Simulation summary

According to PET-MAD-S 1.6 (machine-learned potential), HfP2Zn [R3m] has a formation energy of -0.55 eV per atom. According to rSCAN, Ag5PdSn2 [Pmm2] (remark: doubtful: it includes the strain energy of another functional's geometry) has a formation energy of -0.07 eV per atom. At the DFT (PBEsol) level, Sc4AlN5 [Immm] (+1.6% biaxial strain in the (010) plane) shows a volume of 10.9 Å3/atom. At the r2SCAN meta-GGA level, Cu2InO4Sc [P-3m1] shows a formation energy of -1.96 eV per atom. According to DFT (PBE), ordered Sn0.2Si0.1Ge0.7C [C2] (+2.25% shear, axes [100] and [001]) has an effective mass of electrons of 0.34 m₀. At the SevenNet-0 (machine-learned potential) level, Nb3O8V [P2/m] (ε_biax = -4.5% in the (001) plane) shows an E_strained − E_unstrained of 22.04 meV per atom and an average in-plane normal stress (+ tensile, − compressive) of -6.429 GPa. According to DFT-LDA, a sheet of MoReS4 (+3% biaxial strain in its plane) has a density of states within about 0.2 eV of the Fermi energy of 0.761 states/eV per atom. At the DFT (PBEsol) level, KLaTiO4 [P4/nmm] shows a calculated bandgap energy of 2.44 eV. Measurements on KLaTiO4 (P4/nmm) find a band gap of 4.09 eV (powder). At the PET-OMat-S (machine-learned potential) level, AlGaMgO4 [R3m] (at 6 GPa) shows a volume of 10.3 Å3/atom. According to HSE06@PBE, SiC (silicon carbide) [P3m1] (+1% axial strain in the [0001] direction) has a calculated Eg (direct) of 3.930 eV. When unstrained SiC (cubic, F-43m) is measured, the smallest direct gap is 6.0 eV (300 K). According to MACE-MPA-0 (machine-learned potential), C2Cd2Re [Imm2] has a lowest q = 0 optical phonon frequency ν_opt (minus sign if imaginary) of -184.7 1/cm. According to DFT (PBEsol), LaMnSi2 [Cmcm] has a volume of 17.9 Å3/atom. In the lab, LaMnSi2 (Cmcm) shows a volume of 18.86 Å³/atom (293 K, diffraction). According to DFT (PBEsol), CdGa2S4 (cadmium thiogallate) [Fd-3m] (+1.2% axial strain in the [001] direction) has an E_strained − E_unstrained of 0.316 meV per atom and a σ (uniaxial, tension positive) of 0.432 GPa. At the DFT (PBE) level, Pb2SnTiO6 [Pmm2] (+6.75% shear strain between [100] and [010]) shows an effective mass of electrons of 0.81 m₀. According to MACE-MPA-0 (machine-learned potential), Al2I2P2Zn [C2] has a compression modulus of 20 GPa. At the DFT (PBE) level, TaNbC2 [P-6] (-3% biaxial strain in the (10-10) plane) shows a density of states within about 0.4 eV of the Fermi energy of 0.568 states/eV per atom. According to DFT (PBE), ordered GaP0.25As0.375Sb0.375 [P3m1] has a formation energy of -0.23 eV per atom. According to BLYP, InAlN2 [I-42d] (remark: doubtful: it includes the strain energy of another functional's geometry) has a ΔE relative to P3m1 of -91.13 meV per atom. At the DFT (PBEsol) level, SnAl2 [P6222] shows a crystallographic density Dx of 4.760 g/cm^3, an avg. NN distance rNN of 2.942 Å, a unit-cell edge length a of 5.163 Å, a c of 7.827 Å and an average nearest-neighbor distance at the 10-coordinate Sn site of 2.993 Å. At the DFT (PBE) level, Ba2FeHgS4 [P4/mmm] (ε_biax = +1% in the (110) plane) shows a density of states at the Fermi level of 0.323 states/eV per atom, a spin polarization near the Fermi level of -77.10 % and a maximum spin magnetic moment on a single atom of 2.868 μB. At the DFT (PBE) level, Ba3Hf2O9Sn [Cmmm] (10 GPa) (remark: doubtful) shows a harmonic mean of the directional hole effective masses of 1.156 m₀. At the GFN1-xTB (tight binding) level, CSi7 [Pmm2] shows a volume of 18.8 Å3/atom. According to SevenNet-0 (machine-learned potential), ordered Ba0.5Sr0.5NbO3 [P4/mmm] has an elastic modulus C44 of 52.86 GPa, a Poisson's ratio (Voigt–Reuss–Hill average) of 0.319, a vL (polycrystal) of 6.597 km s⁻¹, a polycrystalline shear wave velocity of 3.402 km s⁻¹ and a Debye temperature ΘD from the average sound velocity of 470.4 K. At the DFT-LDA level, GaTaO4 (gallium tantalate) [P1] shows an effective mass of electrons of 0.73 m₀.